DFT results

[r²SCAN+rVV10] tetragonal InSbO₄ (I4₁md): calculated energy gap = 1.18 eV
[hybrid DFT (HSE06)] cubic LuIn₃O₆ (Ia-3): calculated energy gap = 3.18 eV
[hybrid DFT (HSE06)] HP3-SiS₂: calculated energy gap = 4.03 eV
[hybrid DFT (HSE06)] sillenite Bi₁₂GeO₂₀: calculated energy gap = 3.62 eV [observed: band gap 3.25 eV (optical)]
[DFT (r2SCAN)] rhombohedral W₂O₃(BO₃)₂ (R-3c): calculated energy gap = 2.35 eV
[hybrid DFT (HSE06)] Ca6SnO8 (Fm-3m): calculated energy gap = 4.92 eV
[HSEsol] Cu16Zn8InSn7HTe7Se24 (Cm): calculated energy gap = 0.72 eV
[r²SCAN+U] Ca7Mn8BTe8O48 (P1): calculated energy gap = 1.12 eV
[DFT (r2SCAN)] rhombohedral Mo₁₃Se₂₅ (R3): calculated energy gap = 0.85 eV
[hybrid DFT (HSE06)] triclinic Ca₅La₆PdGa₁₈O₆S₃₆ (P1): calculated energy gap = 2.54 eV
[DD-RSH-CAM with spin-orbit coupling] monoclinic Cd₂SbBr₂ (P2₁/c): calculated energy gap = 1.92 eV
[hybrid DFT (HSE06)] GdHg15Be4AsSe19 (P1): calculated energy gap = 0.91 eV